Calculated properties

Compound; Symmetry; System; Method; Result; experiment
ordered Ta0.5Nb0.5N; #5; +1% biaxial strain in the (010) plane; PET-MAD-S 1.6 (machine-learned potential); "total energy per atom referenced to zero strain 3.689 meV atom⁻¹; mean in-plane stress σ∥ (positive = tensile) 5.141 GPa"; -
ZrS2; -; 2D form, +0.75% uniaxial strain along a shortest lattice vector; hybrid DFT (HSE06); ionization energy 6.96 eV; -
ordered Hf0.5Zr0.5O2; #59; +1.5% biaxial strain in the (001) plane; GW (G0W0 from PBEsol); theoretical smallest valence-to-conduction band gap at the same k-point 5.714 eV; -
CaAgPO4; #63; -; MACE-MPA-0+D3(BJ) (machine-learned potential); V/N 13.0 Å³/atom; -
ReFeAs; #189; at 7.5 GPa; DFT-PBE; theoretical energy band gap 0.00 eV; -
CoNi7Ge4Si4; #6; -1% biaxial strain in the (010) plane; SevenNet-0 (machine-learned potential); V/N 12.8 Å³/atom; -
Cs2HgCl4; #4; +1.6% biaxial strain in the (010) plane; DFT-PBEsol; V/N 36.5 Å³/atom; unstrained Cs2HgCl4 (Pnma): volume 35.14 Å³/atom (diffraction)
Ga2NP; #115; -; DFT-PBEsol; electron effective mass 0.08 m_0; -
ordered Hf0.5Ti0.5O2; #12; +1.6% biaxial strain in the (001) plane; DFT-PBEsol; "maximum first-shell bond length around titanium 2.009 Å; relative change in the (001) interplanar spacing -1.446 %"; -
Mg2Pb; #225; -3% uniaxial strain along [001]; DFT-PBE; theoretical energy band gap 0.00 eV; -
ordered Cd0.5Zn0.5S0.5Se0.5; #25; at 1 GPa; DFT-PBE; electron effective mass 0.11 m_0; -
SrCaHf2O6; P4/mmm; -; PBE+U; V/N 14.0 Å³/atom; -
Cd2HgS2Se; #44; -; DFT-PBEsol; "isotropic shear modulus μ (Hill approximation) 16.28 GPa; aggregate Young's modulus Y (VRH) 44.67 GPa; ν_VRH 0.372; longitudinal acoustic velocity (polycrystalline average) 3.639 km s⁻¹; transverse sound velocity vt of the polycrystalline aggregate 1.644 km s⁻¹"; -
ordered Mg0.25Cd0.25Zn0.5O; #156; P3m1 order with 20% unlike pairs; SevenNet-0 (machine-learned potential); ΔEf -1.63 eV per atom; -
SbMnO3; #107; -; rev-vdW-DF2; ΔEf -1.46 eV per atom; -
BaSrNbTiO6; #99; -1.2% biaxial strain in the (001) plane; DFT-PBEsol; relative change in the (001) interplanar spacing 0.727 %; -